First-principles data

monoclinic As1 Nb4 P3 Rh4 (space group No. 6) by BEEF-vdW => volume 15 Å3/atom
cubic In1 Nb1 Ru2 (space group No. 225) by r2SCAN => volume 16 Å3/atom
rhombohedral Ga1 Ni2 Y1 (space group No. 166) by r2SCAN => volume 17 Å3/atom
monoclinic Ir1 Mg2 Zn2 (space group No. 15) by PBEsol => volume 15 Å3/atom
rhombohedral Cl6 Ge1 Li2 Pb1 (space group No. 146) by vdW-DF3-opt2 => volume 23 Å3/atom
rhombohedral Mo6 V1 (space group No. 166) by PBEsol => volume 15 Å3/atom
rhombohedral Al2 As4 B1 In1 (space group No. 160) by PBEsol => volume 22 Å3/atom
monoclinic Al1 Ga1 In2 Se4 (space group No. 6) by PBEsol => volume 24 Å3/atom
monoclinic As1 Ba2 Sb1 Zn1 (space group No. 11) by MACE-MPA-0 (machine-learned potential) => volume 36 Å3/atom
orthorhombic Se4 Sn1 Zr1 (space group No. 36) by r2SCAN+D3(BJ) => volume 27 Å3/atom
monoclinic ordered Na₀.₂₅Li₀.₇₅O (space group No. 12) by PBEsol => volume 9 Å3/atom
monoclinic Cu4 Pd1 Pt5 (space group No. 10) by PET-OMat-S (machine-learned potential) => volume 14 Å3/atom
double perovskite Ba₂YOsO₆ by PBEsol (remark: not the ground state) => volume 14 Å3/atom
tetragonal Ge1 N2 Sr1 (space group No. 122) by r2SCAN => volume 14 Å3/atom
monoclinic Al5 Co2 Ir2 Ni1 (space group No. 8) by MACE-MPA-0 (machine-learned potential) => volume 13 Å3/atom
orthorhombic Cl2 H2 Mn1 O1 (space group No. 62) by r2SCAN => volume 16 Å3/atom; vs measured: volume 16.02 Å³/atom (298 K, diffraction)
Ag3Cu7 (space group P4/mmm) by PET-MAD-S 1.6 (machine-learned potential) => volume 13 Å3/atom
HfZrTaTe6 (space group Cm) by rVV10 => volume 30 Å3/atom
monoclinic S1 Se1 Si1 (space group No. 14) by r2SCAN+D3(BJ) => volume 25 Å3/atom
Ca2PtP (space group Amm2) by SevenNet-l3i5 (machine-learned potential) => volume 23 Å3/atom
tetragonal Be1 Cd1 Hg2 Te4 (space group No. 82) by HSE06 => volume 31 Å3/atom
trigonal Cu1 S2 Sc1 (space group No. 156) by MACE-MPA-0 (machine-learned potential) => volume 18 Å3/atom; vs measured: volume 18.40 Å³/atom (diffraction)
TaRu3 (space group Pm-3m) by GAM => volume 15 Å3/atom
TiCoGeSi (space group Pmn21) by r2SCAN => volume 13 Å3/atom